{"compound": "ordered Sr0.8Ba0.2S", "space_group": "#139", "method": "DFT (PBEsol)", "calculated energy gap [eV]": 2.14}
{"compound": "SrLa3Al8", "space_group": "#156", "method": "HSEsol", "calculated energy gap [eV]": 0.00}
{"compound": "AlSbO4", "space_group": "#14", "system": "fixed ScSbO4 cell", "method": "DFT (PBEsol)", "minimum optical phonon frequency ω_min at the Γ point (imaginary modes negative) [cm⁻¹]": 136.9}
{"compound": "Ba2In2O5", "space_group": "#14", "method": "MACE-MPA-0+D3(BJ) (machine-learned potential)", "minimum optical phonon frequency ω_min at the Γ point (imaginary modes negative) [cm⁻¹]": -105.9}
{"compound": "ferroelectric LiNbO3", "space_group": "R3c", "system": "-1% biaxial strain in the (0001) plane", "method": "r2SCAN+rVV10", "cell volume per atom [A^3/atom]": 10.3, "observed": "unstrained LiNbO3 (R3c): volume 10.62 Å³/atom (300 K, diffraction)"}
{"compound": "ordered Sc0.25Ga0.25Al0.5N", "space_group": "#156", "system": "ε_[0001] = -1.5%, uniaxial", "method": "hybrid DFT (HSE06)", "calculated E_g^dir [eV]": 4.384}
{"compound": "AgCs2AlF6", "space_group": "#225", "method": "DFT (PBEsol)", "minimum optical phonon frequency ω_min at the Γ point (imaginary modes negative) [cm⁻¹]": 74.98, "lattice thermal conductivity (κ_xx + κ_yy + κ_zz)/3 at 300 K [W/m-K]": 1.402, "average lattice thermal conductivity of the isotopically pure crystal at 300 K [W/m-K]": 1.402}
{"compound": "ordered Sc0.5Ga0.5N", "space_group": "#160", "system": "fixed ScAlN2 cell", "method": "DFT (PBEsol)", "calculated E_g^dir [eV]": 2.412}
{"compound": "ordered GaP0.8As0.2", "space_group": "#119", "method": "r2SCAN+SOC", "cell volume per atom [A^3/atom]": 20.7}
{"compound": "HfZrNb2Ge2", "space_group": "I4mm", "method": "PET-MAD-S 1.6 (machine-learned potential)", "arithmetic mean of the Voigt and Reuss shear moduli [GPa]": 43.96, "Young's modulus (Voigt–Reuss–Hill average) [GPa]": 118.8, "elastic stiffness constant C11 [GPa]": 163.3, "elastic stiffness constant C12 [GPa]": 156.0, "elastic stiffness constant C13 [GPa]": 70.84, "elastic stiffness constant C33 [GPa]": 280.4}
{"compound": "ordered RbLi2P0.5Sb0.5", "space_group": "#25", "method": "GW (G0W0@r2SCAN)", "calculated energy gap [eV]": 1.69}
{"compound": "GaAl5As6", "space_group": "#25", "method": "DFT (r2SCAN)", "calculated energy gap [eV]": 1.77}
{"compound": "Hf5GeN8", "space_group": "#166", "method": "DFT (PBEsol)", "polycrystalline longitudinal sound velocity [km/s]": 5.654, "v_t (polycrystal) [km/s]": 2.828, "Debye temperature Θ_D from the average sound velocity [K]": 405.6}
{"compound": "ordered Zn0.5Cd0.5SnP1.5As0.5", "space_group": "#1", "method": "DFT (r2SCAN)", "calculated energy gap [eV]": 0.76}
{"compound": "V6C3N2", "space_group": "C2/m", "method": "DFT (PBEsol)", "minimum optical phonon frequency ω_min at the Γ point (imaginary modes negative) [cm⁻¹]": 211.4, "EPC constant λ": 0.508, "electronic mean free path ℓ at 300 K [nm]": 3.660}
{"compound": "W2Ru3Al3", "space_group": "#187", "method": "DFT (PBEsol)", "cell volume per atom [A^3/atom]": 14.3}
{"compound": "ordered InP0.5As0.5", "space_group": "#11", "method": "GAM", "Debye temperature Θ_D from the average sound velocity [K]": 251.2}
{"compound": "CsAuZnTe2", "space_group": "#67", "method": "DFT (r2SCAN)", "hole effective mass (harmonic mean over directions) [m_e]": 0.568}
{"compound": "Ta2Mo", "space_group": "#123", "method": "EAM (force field)", "cell volume per atom [A^3/atom]": 17.1}
{"compound": "Ag2Rh5", "space_group": "#139", "system": "ε_[001] = +3%, uniaxial", "method": "DFT (r2SCAN)", "minimum optical phonon frequency ω_min at the Γ point (imaginary modes negative) [cm⁻¹]": 58.19}
{"compound": "RbSnInBr4Cl2", "space_group": "#5", "system": "-0.8% equibiaxial strain in (001)", "method": "PET-OMat-S (machine-learned potential)", "cell volume per atom [A^3/atom]": 38.8}
{"compound": "β-cristobalite SiO2", "space_group": "I-42d", "method": "B1WC", "calculated energy gap [eV]": 7.62, "observed": "SiO2 (amorphous, fused silica): band gap 9.0 eV (298 K)"}
{"compound": "CdSiO3", "space_group": "#148", "method": "DFT (r2SCAN)", "cell volume per atom [A^3/atom]": 10.4, "observed": "CdSiO3 (P21/c): volume 12.62 Å³/atom (293 K, diffraction)"}
{"compound": "Hf2Ti2O", "space_group": "P4/mmm", "system": "on the lattice of Hf2Zr2O", "method": "DFT (r2SCAN)", "minimum optical phonon frequency ω_min at the Γ point (imaginary modes negative) [cm⁻¹]": 81.17}
{"compound": "Nb4B2SnO", "space_group": "P-6m2", "method": "DFT (PBEsol)", "calculated energy gap [eV]": 0.00}
{"compound": "SrZrCo2", "space_group": "#123", "method": "hybrid DFT (HSE06)", "remark": "doubtful", "arithmetic mean of the Voigt and Reuss shear moduli [GPa]": 37.62, "Young's modulus (Voigt–Reuss–Hill average) [GPa]": 91.87, "elastic stiffness constant C11 [GPa]": 114.5, "elastic stiffness constant C12 [GPa]": 32.68, "elastic stiffness constant C13 [GPa]": 23.49, "elastic stiffness constant C33 [GPa]": 106.6}
{"compound": "P2OS2", "space_group": "#36", "method": "r2SCAN+D3(BJ)", "effective mass of electrons [m_e]": 0.38}
{"compound": "SnGe5", "space_group": "P3m1", "system": "at 6 GPa", "method": "DFT (r2SCAN)", "lattice parameter a [Å]": 4.015, "unit-cell parameter c [Å]": 9.870, "density [g/cc]": 5.808, "mean nearest-neighbor separation [Å]": 2.424, "shortest Sn–X distance (X in the first shell) [Å]": 2.517, "longest Sn–neighbour distance in the first coordination sphere [Å]": 2.578}
{"compound": "In6AlN7", "space_group": "#160", "method": "DFT (PBEsol)", "cell volume per atom [A^3/atom]": 14.8}
{"compound": "LiTaOsSn", "space_group": "#216", "method": "WC", "calculated E_g^dir [eV]": 1.571}
{"compound": "ordered KMgSb0.5P0.5", "space_group": "#99", "system": "(1,1) superlattice", "method": "DFT (r2SCAN)", "highest Gamma-point phonon wavenumber of the calculated cell [cm⁻¹]": 307.5}
{"compound": "K3Pr2YS6", "space_group": "#12", "method": "PET-OMat-S (machine-learned potential)", "formation enthalpy [eV atom⁻¹]": -1.87}